First-principles data

1. trigonal In₂PSb in P3m1, trigonal: HLE17 theoretical band-gap energy 0.00 eV
2. Ca2RhNiZn in Imm2, at 3 GPa: HSE06 theoretical band-gap energy 0.00 eV
3. tetragonal BaIn₂Te₄ in I422, tetragonal: HSE06 theoretical band-gap energy 1.62 eV
4. wurtzite-derived Mg₂PN₃, (100)-plane biaxial strain: +2%, cell clamped out of plane: HSE06 theoretical band-gap energy 4.75 eV [observed: unstrained Mg2PN3 (Cmc21): optical gap 5.0 eV (at an unstated temperature, by diffuse reflectance spectroscopy)]
5. monoclinic InAlS₂ in Cm, monoclinic: HSE06 theoretical band-gap energy 1.35 eV
6. rhombohedral CaYB₂O₆ in R-3, rhombohedral: HISS theoretical band-gap energy 0.00 eV
7. rhombohedral MgZn₄SSe₄ in R3m, rhombohedral, 1.5 GPa: PBEsol+U theoretical band-gap energy 1.66 eV
8. orthorhombic Mg₃SSe₂ in Immm, orthorhombic, 2.5 GPa: HSE06 theoretical band-gap energy 2.96 eV
9. trigonal InGaSTe in P-3m1, trigonal, -1.5% (0001) biaxial strain: HSEsol theoretical band-gap energy 0.34 eV
10. orthorhombic MgHgZnTe₃ in Imm2, orthorhombic: r2SCAN theoretical band-gap energy 1.12 eV
11. trigonal BaCaZn₂Al₂ in P-3m1, trigonal: AM05 theoretical band-gap energy 0.00 eV
12. rhombohedral Ge₆SiC in R3m, rhombohedral, uniaxially strained by -1% along [0001]: HSE06 theoretical band-gap energy 0.00 eV
13. monoclinic BaCO₃ in P2₁/m, monoclinic, 8 GPa: LC-ωPBE+SOC theoretical band-gap energy 12.35 eV
14. monoclinic ScAsSe₃ in P2₁/m, monoclinic: HSE06 theoretical band-gap energy 1.18 eV
15. tetragonal FeRh₂Pb in I4/mmm, tetragonal: GAM theoretical band-gap energy 0.00 eV
16. trigonal CaScCu₂Si₂ in P-3m1, trigonal, lattice fixed to that of CaScCu₂Ge₂: HSE06 theoretical band-gap energy 0.00 eV